At the hybrid DFT (HSE06) level, Na2CuAs (Cmcm) (ε_[001] = +2%, uniaxial) shows a minimum optical phonon frequency ω_min at the Γ point (imaginary modes negative) of 88.64 1/cm.

According to hybrid DFT (HSE06), Sc2Te (I4/mmm) has a minimum optical phonon frequency ω_min at the Γ point (imaginary modes negative) of 90.85 1/cm.

At the MEAM (force field) level, L12 VPd3 (ε_[111] = +1.5%, uniaxial) (remark: not the ground state) shows a minimum optical phonon frequency ω_min at the Γ point (imaginary modes negative) of 139.6 1/cm.

According to SevenNet-l3i5 (machine-learned potential), InB4N5 (I-4m2) has a minimum optical phonon frequency ω_min at the Γ point (imaginary modes negative) of 118.4 1/cm.

At the hybrid DFT (HSE06) level, TaAgPtZn (I-4m2) (remark: doubtful: it relaxed to a cell whose proportions differ from the given one's by over 8%) shows a minimum optical phonon frequency ω_min at the Γ point (imaginary modes negative) of 107.9 1/cm.

At the PET-MAD-S 1.6 (machine-learned potential) level, MgTi2O4 spinel (Fd-3m) (+2% strain along [001], no Poisson relaxation) shows a minimum optical phonon frequency ω_min at the Γ point (imaginary modes negative) of 122.5 1/cm.

At the rVV10 level, F (P21/c) shows a minimum optical phonon frequency ω_min at the Γ point (imaginary modes negative) of 79.75 1/cm.

At the DFT (r2SCAN) level, Ba4SiGeS4Se4 (Pm) (+1.5% strain along [010], no Poisson relaxation) shows a minimum optical phonon frequency ω_min at the Γ point (imaginary modes negative) of 47.93 1/cm, a relative permittivity εr (electronic contribution, averaged over directions) of 4.761 and an isotropically averaged refractive index n(λ → ∞) of 2.182.

According to vdW-DF2, CuCNTe (P63mc) has a minimum optical phonon frequency ω_min at the Γ point (imaginary modes negative) of 12.85 1/cm.

According to MACE-MPA-0 (machine-learned potential), AgGaSeTe (Cc) (1.5 GPa) has a minimum optical phonon frequency ω_min at the Γ point (imaginary modes negative) of 26.42 1/cm.

At the PET-MAD-S 1.6 (machine-learned potential) level, NbPtAl (F-43m) shows a minimum optical phonon frequency ω_min at the Γ point (imaginary modes negative) of 200.3 1/cm, a directionally averaged lattice thermal conductivity κL at 300 K of 26.39 W/(m·K) and a direction-averaged lattice contribution to the thermal conductivity at 300 K with every element isotopically pure of 26.52 W/(m·K).

At the DFT (r2SCAN) level, RbCsS (F-43m) shows a minimum optical phonon frequency ω_min at the Γ point (imaginary modes negative) of 70.90 1/cm.

At the GFN1-xTB (tight binding) level, Sn6SiC (P3m1) shows a minimum optical phonon frequency ω_min at the Γ point (imaginary modes negative) of -33.84 1/cm.

Experiment gives MgZn2Se3 (alloy, P63mc) a thermal conductivity of 2.287 W/(m K) (295 K, photopyroelectric calorimetry). According to DFT (r2SCAN), MgZn2Se3 (P31m) has a minimum optical phonon frequency ω_min at the Γ point (imaginary modes negative) of 55.31 1/cm, a directionally averaged lattice thermal conductivity κL at 300 K of 10.95 W/(m·K), a lattice thermal conductivity perpendicular to the c axis at 300 K of 10.89 W/(m·K), a lattice contribution to the c-axis thermal conductivity at 300 K of 11.07 W/(m·K) and a direction-averaged lattice contribution to the thermal conductivity at 300 K with every element isotopically pure of 11.46 W/(m·K).

According to PET-OMat-S (machine-learned potential), Y3Au2In (P4/mmm) (-1% (100) biaxial strain) has a minimum optical phonon frequency ω_min at the Γ point (imaginary modes negative) of 44.61 1/cm.

According to DFT (r2SCAN), Mg4Zn2S4TeSe (Cm) (+3% shear strain between [001] and [010]) has a minimum optical phonon frequency ω_min at the Γ point (imaginary modes negative) of 63.10 1/cm.

According to Stillinger-Weber (force field), Hg4SSeTe2 (P3m1) has a minimum optical phonon frequency ω_min at the Γ point (imaginary modes negative) of 28.39 1/cm.

According to DFT (r2SCAN), Sr2ScO3Cl (P4/nmm) (+3% uniaxial strain along [110]) has a minimum optical phonon frequency ω_min at the Γ point (imaginary modes negative) of 22.52 1/cm, a relative permittivity εr (electronic contribution, averaged over directions) of 3.557 and an isotropically averaged refractive index n(λ → ∞) of 1.886.

At the LDA+SOC level, Zr3TaC (Pm-3m) (lattice parameters set to Ti3TaC values) shows a minimum optical phonon frequency ω_min at the Γ point (imaginary modes negative) of 171.7 1/cm.

At the DFT (PBEsol) level, C15 NbCr2 (+1.5% (001) biaxial strain) shows a minimum optical phonon frequency ω_min at the Γ point (imaginary modes negative) of 187.8 1/cm.

According to GAM, Ba2YSbO6 (R-3) has a minimum optical phonon frequency ω_min at the Γ point (imaginary modes negative) of 54.39 1/cm, a relative permittivity εr (electronic contribution, averaged over directions) of 4.105, an isotropically averaged refractive index n(λ → ∞) of 2.026 and a ne − no of 0.000.

As measured, unstrained BaO (rock-salt, Fm-3m) has a refractive index of 1.98 (at 589 nm). As measured, unstrained BaO (rocksalt, Fm-3m) has an electronic permittivity of 3.83. According to DFT (PBEsol), NiAs-type BaO (P63/mmc) (+2.4% strain along [1-100], no Poisson relaxation) has a minimum optical phonon frequency ω_min at the Γ point (imaginary modes negative) of 77.38 1/cm, a relative permittivity εr (electronic contribution, averaged over directions) of 4.625 and an isotropically averaged refractive index n(λ → ∞) of 2.151.

At the DFT (PBEsol) level, ZrSi5N8 (R-3m) shows a minimum optical phonon frequency ω_min at the Γ point (imaginary modes negative) of 94.35 1/cm, a relative permittivity εr (electronic contribution, averaged over directions) of 6.544, a directionally averaged lattice thermal conductivity κL at 300 K of 6.929 W/(m·K), a lattice thermal conductivity perpendicular to the c axis at 300 K of 6.161 W/(m·K), a lattice contribution to the c-axis thermal conductivity at 300 K of 8.463 W/(m·K) and a direction-averaged lattice contribution to the thermal conductivity at 300 K with every element isotopically pure of 7.002 W/(m·K).

At the PET-OMat-S (machine-learned potential) level, spinel MnV2O4 (lattice parameters set to ZnV2O4 values) shows a minimum optical phonon frequency ω_min at the Γ point (imaginary modes negative) of 160.5 1/cm.